TaTe4 (P4/mcc): theory against experiment

Lattice constant c
- calculated, PBE: 6.925 Å
- calculated, PBEsol: 6.776 Å
- calculated, r2SCAN: 6.919 Å
- measured: 6.811 Å (X-ray diffraction)
- measured: 6.81 Å (powder X-ray diffraction)

Band gap
- calculated, HISS+SOC: 0.00 eV
- calculated, HLE17: 0.00 eV
- calculated, PBE: 0.00 eV
- calculated, PBE0: 0.00 eV
- calculated, optB88-vdW: 0.00 eV
- calculated, optB86b-vdW: 0.00 eV
- calculated, PBEsol0: 0.00 eV
- calculated, LDA (VWN): 0.00 eV
- calculated, vdW-DF-C09: 0.00 eV
- calculated, LDA: 0.00 eV
- calculated, PBEsol: 0.00 eV
- calculated, HSE06: 0.00 eV
- calculated, revPBE: 0.00 eV
- calculated, r2SCAN: 0.00 eV
- measured: 0 eV (metallic, no gap)

Lattice constant a
- calculated, PBE: 6.636 Å
- calculated, PBEsol: 6.489 Å
- calculated, r2SCAN: 6.618 Å
- measured: 6.515 Å (X-ray diffraction)
- measured: 6.51 Å (powder X-ray diffraction)